* orthorhombic CdHgZnTe3(010) surface (Imm2, no. 44), slab thickness = 6.9 Å: DFT-PBE EA 3.97 eV
* β-strontium disilicide(110) surface, slab thickness = 4.7 Å: DFT-r2SCAN E_vac − E_F 2.90 eV
* CuO, (101) film, about 10 Å thick, with Se for the outermost O: DFT-PBE mean nearest-neighbour distance 1.982 Å, distance between the outermost atomic planes 10.65 Å, nearest-neighbor distance between a substituted site and the rest of the film 2.276 Å
* triclinic Hf4TiSnS12 (P-1, no. 2): r2SCAN+D3(BJ) calculated smallest direct gap 0.724 eV
* ordered Hg0.5Mg0.5S, (110)-oriented film, ~11 Å slab cut parallel to the {100} planes of the cubic parent structure: DFT-PBEsol (remark: doubtful) D(E) averaged from about 0.2 eV below to about 0.2 eV above E_F 0.151 states/eV per atom
* La2TiBiO6 (R3), Zr substituting for Ti, 1 in 4: RPBE (remark: doubtful: it includes the strain energy of another functional's geometry) substitutional energy -0.87 eV
* MnP-type nickel monogermanide(100) surface, slab thickness = 10.8 Å: DFT-PBEsol (remark: doubtful: it includes the strain energy of another functional's geometry) surface formation energy 2.07 J/m2
* rhombohedral Al4P2AsSb(11-20) surface (R3m, no. 160), slab thickness = 10.1 Å: DFT-HSE06 calculated smallest direct gap 1.469 eV
* cubic Mn3Ge(111) surface (Pm-3m, no. 221), slab thickness = 8.3 Å: DFT-PBEsol maximum local spin moment 1.986 μ_B
* monoclinic Li4Mg(100) surface (C2/m, no. 12), slab thickness = 13.7 Å: DFT (LDA) E_vac − E_F 2.93 eV
* monoclinic InGaO3 (C2/m, no. 12): r2SCANh calculated smallest direct gap 3.255 eV [lab value: band gap 3.3 eV (β-Ga2O3 type, approximate)]
* In2PSb (R3m), Cd substituting for In (next to 1 P and 3 Sb), 1 in 14: DFT-PBEsol D(E) averaged from about 0.4 eV below to about 0.4 eV above E_F 0.134 states/eV per atom
* rhombohedral Zn2Ga3AlO8 (R-3m, no. 166), Vac_O^{0} (next to 1 Al, 2 Ga and 1 Zn), 28-atom supercell, elemental reference states: PBEsol+D3(BJ) (remark: doubtful: it includes the strain energy of another functional's geometry) ΔE_f 5.53 eV
* tetragonal VMnP (P4/nmm, no. 129): DFT-PBE D(E) averaged from about 0.2 eV below to about 0.2 eV above E_F 0.771 states/eV per atom, spin polarization around the Fermi energy -28.81 %, maximum local spin moment 1.484 μ_B
* orthorhombic PbSnCl4 (Pmn21, no. 31): r2SCAN+rVV10 volume 25.7 A^3/atom
* monoclinic Zr2O2STe (P21, no. 4): DFT-PBE hole effective mass m_h* harmonically averaged over directions 0.585 m_e
* rhombohedral LiAgCl2(11-20) surface (R3m, no. 160), slab thickness = 6.0 Å: vdW-DF-cx IP 6.57 eV
* rock salt zirconium(IV) carbide (Fm-3m, no. 225): r2SCAN+D3(BJ)-ATM D(E) averaged from about 0.4 eV below to about 0.4 eV above E_F 0.135 states/eV per atom, Voigt–Reuss–Hill shear modulus 174.3 GPa, Young's modulus (Voigt–Reuss–Hill average) 419.1 GPa, C11 482.9 GPa, C12 110.7 GPa, C44 166.8 GPa [lab value: shear modulus 170 GPa (single crystal), Young's modulus 400 GPa (298 K), C11 472 GPa (single crystal, 298 K, carbon-deficient, ZrC0.89 to ZrC0.94), C12 98.7 GPa (single crystal, 298 K, carbon-deficient, ZrC0.89 to ZrC0.94), C44 159.3 GPa (rock salt, single crystal)]
* tetragonal BaTi2As2O (P4/mmm, no. 123), As_i^{0}, supercell size: 24 atoms: DFT-r2SCAN D(E) averaged from about 0.4 eV below to about 0.4 eV above E_F 0.450 states/eV per atom
* rhombohedral RhCo (R-3m, no. 166): DFT-PBEsol lattice constant a 2.608 Å, length of lattice vector c 12.53 Å, D_calc 10.93 g cm⁻³, mean nearest-neighbour distance 2.574 Å, shortest nearest-neighbor distance 2.574 Å
* rutile hafnium(IV) oxide(001) surface, slab thickness = 11.2 Å: DFT-r2SCAN EA 1.65 eV [lab value: HfO2 (phase not stated): electron affinity 2.7 eV]
* tetragonal CsHgF3 (P4/mmm, no. 123), Vac_Cs^{0}, -1.2% biaxial (001) strain, 30-atom supercell, elemental reference states: MACE-MPA-0 (machine-learned potential) ΔE_f 4.61 eV
* TaTe2, sheet: DFT-HSE06 calculated energy band gap 0.00 eV
* rhombohedral AlGaMgO4(11-20) surface (R3m, no. 160), slab thickness = 4.8 Å: DFT-PBE surface formation energy 0.75 J/m2
* Mo3WP4Br4, 2D sheet: PW91 (remark: doubtful) IP 3.47 eV
* trigonal Au5CuSn6 (P-3m1, no. 164), Zn_Au (site 2 of 3), 6.67% Zn substitution: r2SCAN+SOC D(E) averaged from about 0.4 eV below to about 0.4 eV above E_F 0.322 states/eV per atom
* beta-molybdenum(IV) telluride, 2D sheet, 2-layer-thick film: DFT (LDA) E_vac − E_F 4.69 eV [lab value: MoTe2 (1T' (monoclinic), P21/m): work function 4.5 eV (film, UPS)]
* monoclinic WMoS2Se2 (Pm, no. 6): SevenNet-l3i5+D3(BJ) (machine-learned potential) Voigt–Reuss–Hill shear modulus 22.49 GPa, Young's modulus (Voigt–Reuss–Hill average) 59.41 GPa, ν_H 0.321
* rock-salt HfN (Fm-3m), neutral N vacancy, 32-atom cell, N-rich: SevenNet-0 (machine-learned potential) ΔE_f 2.86 eV
* KBa2Nb3O9 (P-3m1): DFT-PBEsol D(E) averaged from about 0.4 eV below to about 0.4 eV above E_F 0.204 states/eV per atom
* HfZrTiN3 (P3m1), Sn substituting for Hf, 1 in 4: DFT-PBEsol lattice constant a 3.157 Å, length of lattice vector c 7.669 Å, mean dopant–neighbour distance over the 6 closest atoms 2.238 Å, relative change in volume per atom 1.592 %
* CaF2-type nickel disilicide(110) surface, slab thickness = 9.6 Å: DFT-PBE surface formation energy 1.14 J/m2